Sn5SiGe6 [P3m1], As substituting for Ge (site 5 of 6), 5.56% As / DFT-PBEsol / unit-cell edge length a: 4.243 Å / lattice constant c: 21.06 Å / mean distance between the dopant and its 4 nearest neighbours: 2.559 Å / lattice volume change on a per-atom basis: 0.342 %
Zn2GeSiN4 [Pc], neutral Si interstitial, 32-atom cell / HSE06@PBE (remark: doubtful) / theoretical largest energy gap near the Fermi level: 1.623 eV
anti-CdI2-type dititanium monoxide, (11-20) slab, 4.5-Å-thick slab / DFT-PBE / D(E) averaged from about 0.2 eV below to about 0.2 eV above E_F: 1.033 states/eV per atom
cubic LaB6 (lanthanum hexaboride) [Pm-3m, No. 221], neutral C interstitial, supercell of 28 atoms, under lanthanum-rich conditions / PET-MAD-S 1.6 (machine-learned potential) / ΔE_f: 3.89 eV
RhIrO4 [Cmmm], neutral Ir vacancy, 24-atom cell, from the pure elements / MACE-MPA-0 (machine-learned potential) / ΔE_f: 4.15 eV
zinc-blende GaN [F-43m] / PET-OMAD-S (machine-learned potential) / bulk modulus K: 179 GPa [experiment: GaN (4-coordinated): bulk modulus = 189 GPa]
orthorhombic ordered Sc0.75In0.25N [Cmmm, No. 65] / DFT-PBEsol / theoretical largest energy gap near the Fermi level: 0.680 eV / theoretical E_LUMO − E_HOMO: 0.680 eV
tetragonal Si2CGe [P-4m2, No. 115], P replacing Ge, 1 of 8 replaced / DFT-PBE / D(E) averaged from about 0.4 eV below to about 0.4 eV above E_F: 0.139 states/eV per atom
hexagonal SrIn2 [P6_3/mmc, No. 194] / RPBE+D3 (remark: doubtful: it includes the strain energy of another functional's geometry) / formation energy per atom: -0.52 eV atom⁻¹
monoclinic BaTeO3 (barium tellurite) [P2_1/m, No. 11] / DFT (LDA) / theoretical energy gap: 2.77 eV [experiment: band gap = 3.7 eV (powder, diffuse reflectance)]
Li5NCl2 [R-3m], (11-20) surface, 5.4 Å film / DFT-HSE06 / theoretical energy gap: 2.41 eV
monoclinic Ta2Nb2Mo2C3 [C2/m, No. 12] / DFT-PBEsol / cell volume per atom: 13.2 A^3/atom
tetragonal YRu2Si2 [I4/mmm, No. 139], (100) slab, 6.2-Å-thick slab / rev-vdW-DF2 / work function: 4.60 eV
w-boron nitride / GLLB-SC / theoretical E_g (direct): 10.82 eV [experiment: BN (hexagonal (h-BN), P63/mmc): smallest direct gap = 6.45 eV (film, doped, 300 K, photocurrent excitation spectroscopy)]
monoclinic Y2TaNbO8 [C2, No. 5], neutral O interstitial, 24-atom supercell, referenced to the pure elements / TPSS (remark: doubtful: it includes the strain energy of another functional's geometry) / ΔE_f: 1.48 eV
orthorhombic FePdNi [Imm2, No. 44] / DFT (LDA) / D(E) averaged from about 0.2 eV below to about 0.2 eV above E_F: 0.750 states/eV per atom / average v_F: 3.649 10⁵ m/s / spin polarization near E_F: -56.47 % / maximum site-projected spin moment: 2.821 μ_B